First-principles data

monoclinic Au1 Ba2 (C2/m, No. 12)
functional: r²SCAN
volume: 42 Å³/atom

rhombohedral ordered Sn0.4Ge0.6S0.4Se0.6 (R3m, No. 160), -2.25% strain applied along the [0001] axis
functional: HSEsol
volume: 23 Å³/atom

D019 WCo3 (P63/mmc), -2% biaxial strain in the (0001) plane
functional: PET-OMat-S (machine-learned potential)
volume: 11 Å³/atom
experiment: unstrained WCo3 (P63/mmc): volume = 11.69 Å³/atom (diffraction)

PtPdSe4 (C2/m), +1.5% biaxial strain in the (100) plane
functional: r2SCAN+D3(BJ)-ATM
volume: 21 Å³/atom

tetragonal ordered Sc0.875Al0.125N (P4/mmm, No. 123)
functional: PBEsol
volume: 11 Å³/atom

monoclinic Cd3 Pb1 Se2 Te2 (Cm, No. 8)
functional: rev-vdW-DF2
volume: 34 Å³/atom

Sc3SiO (P4/mbm)
functional: HSE06
volume: 16 Å³/atom

monoclinic ordered GeS0.6Te0.4 (C2/m, No. 12)
functional: r²SCAN
volume: 23 Å³/atom

monoclinic Hf1 S6 Sn1 Zr1 (Cm, No. 8)
functional: LDA
volume: 22 Å³/atom

Hf4InAl (P-6m2)
functional: PET-OMat-S (machine-learned potential)
volume: 21 Å³/atom

trigonal Al2 As2 Bi1 In1 (P3m1, No. 156)
functional: r²SCAN
volume: 28 Å³/atom

rock-salt NbC, +0.75% strain applied along the [111] axis
functional: optB88-vdW
volume: 11 Å³/atom
experiment: unstrained NbC (Fm-3m): volume = 11.16 Å³/atom (diffraction)